Simulation summary

Ra2MnCl6 [P-3m1] by r²SCAN+U => average volume per atom 26.8 Å³/atom
monoclinic WGeP [C2/m, #12] by r²SCAN => average volume per atom 15.7 Å³/atom
tetragonal Ni2Ca5B4N6 [P4mm, #99], nonmagnetic calculation by GGA-PBE => average volume per atom 13.7 Å³/atom
monoclinic OsSr2O5 [C2/c, #15] by r²SCAN => average volume per atom 13.8 Å³/atom
cubic niobium iron antimonide (NbFeSb) [F-43m, #216] by r²SCAN => average volume per atom 17.3 Å³/atom
orthorhombic CuAgF3 [Imma, #74] by r²SCAN => average volume per atom 12.1 Å³/atom
triclinic AgPdSe2O8 [P-1, #2] by r²SCAN => average volume per atom 13.7 Å³/atom
InGaS2 [R3m] by r²SCAN+rVV10 => average volume per atom 23.9 Å³/atom
trigonal HgLuAsTe [P3m1, #156] by r²SCAN+rVV10 => average volume per atom 27.8 Å³/atom
tetragonal AuFeCs2F6 [P4/mmm, #123] by r²SCAN+U => average volume per atom 18.6 Å³/atom
orthorhombic Pd4B [C222, #21], nonmagnetic calculation by r²SCAN => average volume per atom 13.7 Å³/atom
Sr2MnZrO6 [C2/m] by r²SCAN => average volume per atom 12.3 Å³/atom
monoclinic Ru4K3P5 [P2_1/m, #11] by r²SCAN+rVV10 => average volume per atom 22.1 Å³/atom
CsCl-type MgTm by GGA-PBE => average volume per atom 26.4 Å³/atom; vs expt.: volume = 26.24 Å³/atom (diffraction)
NaLiH3 [Pm-3m] by r²SCAN => average volume per atom 9.5 Å³/atom
monoclinic CdAgCsO2 [P2/c, #13] by r²SCAN+rVV10 => average volume per atom 20.7 Å³/atom